Computed values

formula & space group & system & theory & result & observed \\
\hline
alpha-titanium & P63/mmc, #194 & under 15 GPa & PET-OMAD-S (machine-learned potential) & bulk elastic modulus 156 GPa & Ti (P63/mmc) at ambient pressure: bulk modulus 105.1 GPa (isothermal) \\
B1 sodium bromide & - & - & DFT (LDA) & directional harmonic mean hole mass ⟨1/mh*⟩⁻¹ 0.921 m0 & - \\
B19 WIr & - & -0.75% equibiaxial strain in (001) & DFT-PBE & atomic volume 15 Å3/atom & unstrained WIr (Pmma): volume 14.78 Å³/atom (diffraction) \\
cubic titanium dichloride (TiCl2) & Fm-3m, #225 & - & HSE06+D3(BJ) & theoretical VBM–CBM gap 3.2 eV & - \\
tetragonal ordered Hf0.5Zr0.5WN2 & I-4m2, #119 & - & DFT-PBEsol & atomic volume 11 Å3/atom & - \\
zincblende boron nitride & - & -2% equibiaxial strain in (001) & SevenNet-l3i5 (machine-learned potential) & strain energy 11.00 meV per atom; mean in-plane stress (negative in compression) -15.22 GPa & - \\
tetragonal MgZn2S3 & I-4m2, #119 & - & DFT-PBE & formation energy -1.0 eV per atom & - \\
hexagonal SrSnGe & P-6m2, #187 & - & DFT-PBE & atomic volume 30 Å3/atom & - \\